Simulation summary

With DFT (PBE), we obtain for B2 AgSc (space group Pm3̄m, #221) a volume of 20.4 Å³ per atom. Experimentally, it has a volume of 19.86 Å³/atom (diffraction).